First-principles data

GGA-PBEsol run on Lu2Pt (space group Pnma) finished: volume = 22.5 Å³ per atom
MACE-MPA-0 (machine-learned potential) run on Cu2Pd3W (space group P4/mmm, No. 123) finished: volume = 14.3 Å³ per atom
r2SCAN0 run on chalcopyrite GaAgTe2 finished: volume = 30.3 Å³ per atom [measured: volume 29.51 Å³/atom (diffraction)]
MACE-MPA-0+D3(BJ) (machine-learned potential) run on Sr3BaPBr5 (space group Imm2, No. 44) finished: volume = 33.9 Å³ per atom
PET-MAD-S 1.6 (machine-learned potential) run on ordered In0.5Ga0.5As0.5Sb0.5 (space group Pmm2, No. 25) finished: volume = 28.6 Å³ per atom
r²SCAN run on In2AuNiPd (space group P3m1, No. 156) finished: volume = 18.0 Å³ per atom
r²SCAN run on IrCaB (space group C2/m, No. 12) finished: volume = 17.9 Å³ per atom
EAM (force field) run on Pd5Pt (space group C2/m, No. 12) finished: volume = 14.6 Å³ per atom